First-principles data

LDA predicts that AsNi5Si in P4/mmm, tetragonal (+1% uniaxial strain along [001]) has an electronic DOS in a window of about ±0.2 eV centered on the Fermi energy of 0.502 states/eV per atom, a strain energy per atom of 0.303 meV/atom and a longitudinal stress in uniaxial tension (+) or compression (−) of 1.074 GPa.
HSE06 gives Cu4MgP2 in P42/mnm, tetragonal (-2.4% biaxial strain in the (001) plane) a calculated bandgap energy of 0.00 eV.
rev-vdW-DF2 predicts that S4Se6Sn3Zr2 in P3m1, trigonal has a heat of formation of -0.82 eV atom⁻¹.
SevenNet-0 (machine-learned potential) gives AuPd4Sn in C2/m, monoclinic (+0.75% uniaxial strain along [001]) a volume of 16.8 Å^3/atom.
LDA predicts that barium hexafluoropalladate in Fm-3m, cubic has a directionally averaged hole effective mass (harmonic mean) of 7.309 m_0.
HSE06 gives K2CoF2Br2 in C2/m a heat of formation of -2.17 eV atom⁻¹.
HSE06 predicts that strontium peroxide in Immm, orthorhombic has a volume of 15.2 Å^3/atom. Measurements on SrO2 (I4/mmm) find a volume of 13.76 Å³/atom (diffraction).
optB86b-vdW gives half-Heusler PdSbY a volume of 23.5 Å^3/atom.
r2SCAN predicts that SrAgBi in P-6m2 has an electronic DOS in a window of about ±0.2 eV centered on the Fermi energy of 0.157 states/eV per atom and a ⟨vF⟩ of 3.879 10⁵ m/s.
MACE-MPA-0+D3(BJ) (machine-learned potential) gives GaLuO3 in R-3c, rhombohedral a lowest optical phonon frequency at Γ (imaginary shown as negative) of -127.1 cm⁻¹.
TPSS gives F2O6P2Zr in P-3m1, trigonal (remark: doubtful: it includes the strain energy of another functional's geometry) a heat of formation of -2.74 eV atom⁻¹.
OFR2 gives HfSe in P63/mmc, hexagonal a calculated bandgap energy of 0.00 eV.